DFT results

When Ti2N2O (space group Cmc21, orthorhombic) is calculated with DFT-PBEsol, the bulk modulus B0 is 104 GPa.
We ran PET-OMAD-S (machine-learned potential) on Ba3Zr2S4Te3 (space group I4mm) and found that its bulk modulus B0 is 38 GPa.
When spinel cadmium chromite (space group Fd-3m, cubic) is calculated with DFT-PBEsol, the bulk modulus B0 is 184 GPa.
We ran MACE-MPA-0 (machine-learned potential) on MnCoOS (space group Cm) (remark: doubtful: it relaxed to a cell whose proportions differ from the given one's by over 8%) and found that its bulk modulus B0 is 88 GPa.
When 1T-HfSe2 (space group P-3m1) is calculated with PET-OMat-S+D3(BJ) (machine-learned potential), the bulk modulus B0 is 40 GPa.
We ran DFT-PBE on GeHfO3 (space group Pm-3m, cubic) and found that its bulk modulus B0 is 168 GPa.
When ordered Hg0.25Mg0.75S (space group Cm, monoclinic) is calculated with SevenNet-0 (machine-learned potential), the bulk modulus B0 is 52 GPa.
When tellurium (Te) (space group Pm-3m, cubic) is calculated with r²SCAN+D3(BJ), the bulk modulus B0 is 57 GPa. Experimentally, Te (P3121) has a bulk modulus of 23 GPa (298 K).
When Ti3ScN4 (space group Pm-3m, cubic) (on the lattice of ScIn3N4) is calculated with DFT-PBE, the bulk modulus B0 is 75 GPa.
We ran DFT-PBE on ZnCd2S3 (space group P3m1, trigonal) (on the lattice of Cd2ZnSe3) and found that its bulk modulus B0 is 29 GPa.
When Al3InP2Sb2 (space group Pm, monoclinic) is calculated with MACE-MPA-0 (machine-learned potential), the bulk modulus B0 is 65 GPa.
We ran SevenNet-l3i5 (machine-learned potential) on ScInCdO4 (space group R3m, rhombohedral) and found that its bulk modulus B0 is 132 GPa.
When dhcp Al (space group P63/mmc) (started as P63/mmc) is calculated with PBE+D3(BJ)-ATM, the bulk modulus B0 is 85 GPa. Measurements on Al (Fm-3m) find a bulk modulus of 70 GPa (typical value).
When pyrochlore Mn2Y2O7 is calculated with SevenNet-l3i5 (machine-learned potential), the bulk modulus B0 is 182 GPa.
We ran PET-OMAD-S (machine-learned potential) on ZrSiGeC (space group R3m, rhombohedral) and found that its bulk modulus B0 is 110 GPa.
We ran DFT-r2SCAN on hexagonal zinc sulfide and found that its bulk modulus B0 is 80 GPa. Experimentally, it has a bulk modulus of 76.4 GPa (single crystal).